Simulation summary

Task: estimate the GGA-PBEsol result for Mo (Im-3m).
Answer: VRH Poisson's ratio 0.305, longitudinal wave velocity of the polycrystalline aggregate 6.568 km/s, transverse sound velocity vt of the polycrystalline aggregate 3.478 km/s and elastic Debye temperature θD 465.6 K
In experiments on Mo (Im-3m), the Poisson's ratio is 0.293 (bcc), the longitudinal speed of sound is 6.25 km/s (polycrystal, 295 K), the transverse speed of sound is 3500 m/s (polycrystal) and the Debye temperature is 460 K (calorimetric, low-temperature specific heat).

Q: What does GGA-PBEsol give for cubic LaB6 (#221) (uniaxial strain ε = +1% along [001])?
A: The electrical resistivity at 300 K is 7.3 μΩ cm.
Experimentally, unstrained LaB6 (Pm-3m) has a resistivity of 15 μΩ cm (300 K).

Q: What does GGA-PBEsol give for Ti3AlC (Pm-3m)?
A: The average volume per atom is 14.2 Å³ per atom.

Q: What does r2SCAN meta-GGA give for hcp Cd (uniaxial strain ε = +1.6% along [0001])?
A: The calculated electronic band gap is 0.00 eV.
Experiment gives unstrained Cd (P63/mmc) a band gap of 0 eV (a metal, no gap).

Q: What does GGA-PBEsol give for AuCu3-type ScGa3 (under biaxial strain of -1.5% in the (111) plane)?
A: The average volume per atom is 16.3 Å³ per atom.
In the lab, unstrained ScGa3 (Pm-3m) shows a volume of 17.17 Å³/atom (diffraction).

Q: What does GGA-PBEsol give for trigonal GaB2N2P (#156) (keeping the AlB2N2P lattice)?
A: The hole effective mass (harmonic mean over directions) is 0.372 m_e.

Task: estimate the r2SCAN meta-GGA result for Pt (Fm-3m) (+1.5% uniaxial strain along [110]).
Answer: mean density of states in a window of roughly ±0.2 eV centred on EF 1.721 states/eV per atom, average Fermi velocity 4.383 10⁵ m/s, orientationally averaged unscreened plasma frequency 8.829 eV, directionally averaged resistivity–mean free path product 3.682 10⁻¹⁶ Ω m², energy difference ΔE with respect to the unstrained lattice 1.192 meV atom⁻¹ and longitudinal stress in uniaxial tension (+) or compression (−) 1.604 GPa
Experiment gives unstrained Pt (Fm-3m) a plasma energy of 5.1 eV.

Q: What does GGA-PBEsol give for β-Sn (I41/amd) (+1% biaxial strain in the (001) plane)?
A: The phonon resistivity ρph perpendicular to c at T = 300 K is 8.909 μΩ cm, the phonon-induced electrical resistivity in the c direction at 300 K is 13.32 μΩ cm, the total EPC strength λ is 0.773 and the electron mean free path (EMFP) at 300 K is 8.855 nm.
In the lab, Sn (I41/amd) shows a resistivity of 9.01 μΩ cm (in the basal plane, at 273 K, on a single crystal). In the lab, unstrained Sn (I41/amd) shows an electron–phonon coupling constant of 0.6 (by McMillan's formula, inverted McMillan formula from Tc and the Debye temperature). In the lab, unstrained Sn (tetragonal, I41/amd) shows a resistivity of 13.3 μΩ cm (along c, 298 K).